DFT results

the indium scandium aluminum nitride InSc3Al2N6 (P3m1) was studied in PET-OMAD-S (machine-learned potential), where its second-order elastic constant C44 equals 38.34 GPa.
CaScGaC2 (P-4m2) was studied in SevenNet-0 (machine-learned potential) (remark: without LO-TO splitting), where its highest optical phonon frequency at Γ equals 521 cm-1.
hexagonal NiS (under uniaxial strain of +2% in the [1-100] direction) was studied in DFT-PBEsol, where its lowest ω_opt(Γ) (< 0 if imaginary) equals 72.48 cm-1.
Within DFT-PBEsol, Ta2NbN3 (P-6) (-1% biaxial strain in the (10-10) plane) is found to have a mean atomic volume of 11.1 Å³/atom.
In3As2Sb (P3m1) was studied in revPBE, where its theoretical bandgap energy equals 0.00 eV.
Within PET-OMAD-S+D3(BJ) (machine-learned potential), a 2D form of Sb3GaSe4Te2 is found to have a lowest ω_opt(Γ) (< 0 if imaginary) of 27.65 cm-1.
ordered Ga0.5Al0.5N (P3m1) (under uniaxial strain of -1.5% in the [1-100] direction) was studied in DFT-PBE (remark: without LO-TO splitting), where its highest optical phonon frequency at Γ equals 702 cm-1.
A sheet of Sb2SeTe2 was studied in DFT-r2SCAN (remark: doubtful), where its ionization potential (IP) equals 5.57 eV.
ordered SnSi1.5Ge0.5C2 (Cm) (+3% (001) biaxial strain) was studied in r2SCAN+rVV10, where its mean atomic volume equals 15.1 Å³/atom.
Within PBE+D3(BJ), ordered SnS0.5Se1.5 (C2/m) (-1% (100) biaxial strain) is found to have a unit-cell edge length a of 24.97 Å, a length of lattice vector b of 3.763 Å, a c-axis lattice parameter of 6.508 Å, a crystallographic density Dx of 5.695 g cm⁻³, a mean nearest-neighbour (NN) spacing of 2.670 Å and a minimum first-shell distance around Se of 2.704 Å.
Within DFT-PBEsol, the silver tungsten oxide Ag2WO4 (Fd-3m) (remark: without LO-TO splitting) is found to have a highest optical phonon frequency at Γ of 879 cm-1. Experimentally, it has a highest zone-centre phonon of 912 cm⁻¹ (powder, micro-Raman).
CsTiICl2 (P4/mmm) was studied in LDA (VWN), where its density of states within about 0.2 eV of the Fermi energy equals 0.856 states/eV per atom, its spin polarisation near the Fermi level equals 99.25 % and its largest on-site spin moment equals 1.523 μ_B.
Zn2SbI (P3m1) was studied in PBE+D3(BJ) (remark: without LO-TO splitting), where its highest optical phonon frequency at Γ equals 208 cm-1.
Within DFT-PBEsol, γ-Ge3N4 is found to have a theoretical bandgap energy of 1.91 eV.
Within DFT-PBEsol, the Ba-Au compound BaAu5 (P6/mmm) (+4.5% strain along [1-100], no Poisson relaxation) (remark: doubtful: the k-mesh, or the interpolation on it, may be too coarse) is found to have a density of states within about 0.2 eV of the Fermi energy of 0.446 states/eV per atom.
Within AM05, Li2BiF5 (I4/m) is found to have an E_form of -2.63 eV/atom.
Within TPSS, ordered Ca0.5Sr0.5SnO3 (P4/mmm) (under 3 GPa pressure) (remark: doubtful) is found to have a hole effective mass (harmonic mean over directions) of 0.993 m_0.
Within DFT-PBEsol, HfSiN2O (Cc) (same cell size and shape as GeSiN2O) is found to have a theoretical smallest direct gap of 3.782 eV.
Within DFT-PBE, rhombohedral Al4C3 (R-3m) (-0.8% (0001) biaxial strain) is found to have an εzz (z normal to the (0001) plane) of 0.238 %.
Ni3Cu3Sn2 (Pm) (+2% uniaxial strain along [100]) was studied in DFT-r2SCAN, where its density of states within about 0.2 eV of the Fermi energy equals 0.480 states/eV per atom, its total energy per atom referenced to zero strain equals 1.793 meV/atom and its σ (uniaxial, tension positive) equals 2.136 GPa.
Within DFT-HSE06, a 2D form of GeSe is found to have a theoretical smallest direct gap of 1.257 eV.
Within revPBE, Al3P2As (Imm2) (-1% uniaxial strain along [001]) is found to have a theoretical bandgap energy of 1.57 eV.
ordered Mg0.5Zn0.5O (C2/c) was studied in DFT-PBEsol, where its theoretical bandgap energy equals 2.19 eV. Experimentally, Mg0.5Zn0.5O (alloy) has a band gap of 4.5 eV (film).
Ni3Au3Sn2 (R-3m) (-0.75% biaxial strain in the (11-20) plane) was studied in DFT-PBEsol, where its mean atomic volume equals 15.8 Å³/atom.
Within DFT-r2SCAN, the silver cadmium tin sulfide Ag2CdSnS4 (I-42m) is found to have a mean atomic volume of 24.6 Å³/atom.
Within DFT-PBEsol, ordered Al0.25In0.75 (Pm-3m) (remark: doubtful) is found to have a density of states within about 0.2 eV of the Fermi energy of 0.512 states/eV per atom and an avg. Fermi velocity vF of 11.76 10⁵ m/s.
Within DFT-PBEsol, the Fe-Pd-Ni compound Fe2PdNi (P3m1) (under 10 GPa pressure) is found to have a mean atomic volume of 11.6 Å³/atom.
W2TiCN2 (P-6m2) was studied in DFT-PBEsol, where its (ρλ)_c equals 106.9 10⁻¹⁶ Ω m².
Within PET-OMat-S (machine-learned potential), ordered Ga0.5Al0.5As (P3m1) is found to have a mean atomic volume of 23.7 Å³/atom.
Within DFT-PBE, B2 CoBe is found to have a mean atomic volume of 8.7 Å³/atom. Measurements on CoBe (Pm-3m) find a volume of 8.85 Å³/atom (diffraction).
the palladium indium arsenide Pd5InAs (P4/mmm) (+2% (001) biaxial strain) was studied in DFT-PBE, where its unit-cell edge length a equals 4.132 Å, its c-axis lattice parameter equals 6.942 Å, its crystallographic density Dx equals 10.11 g cm⁻³, its mean nearest-neighbour (NN) spacing equals 2.634 Å, its minimum first-shell distance around As equals 2.539 Å and its longest As–neighbour distance in the first coordination sphere equals 2.539 Å. Experiment gives unstrained Pd5InAs (P4/mmm) a = 3.986, c = 6.981 Å (powder XRD).
the Co-Pt-Ni compound CoPtNi6 (P4/mmm) was studied in DFT-PBEsol, where its mean atomic volume equals 11.0 Å³/atom.